Computed values

inverse Heusler Fe2CoSi in #216 by PBEsol → magnetization M 1.21 Bohr magnetons per atom; vs expt.: saturation moment per atom 1.3 μB (polycrystal, 1.8 K, SQUID magnetometry)
ordered MnCoSi0.5Ge0.5 in #187, (11-20)-oriented surface, 6.0 Å film by PBEsol → magnetization M 1.09 Bohr magnetons per atom
TlCdCrCl6 in P312, (11-20) surface, 6.5 Å film by optB88-vdW → magnetization M 0.33 Bohr magnetons per atom
SrCu3O4 in #65 by r2SCAN (remark: doubtful) → magnetization M 0.12 Bohr magnetons per atom
CrPd8 in I4/mmm by PBEsol → magnetization M 0.24 Bohr magnetons per atom
MnCo3Ni3 in #176 by r2SCAN → magnetization M 1.52 Bohr magnetons per atom
Co2Pt4Ni3 in #12 by r2SCAN → magnetization M 0.88 Bohr magnetons per atom
Ti3IrCo2 in P-3m1 by HSE06 → magnetization M 0.44 Bohr magnetons per atom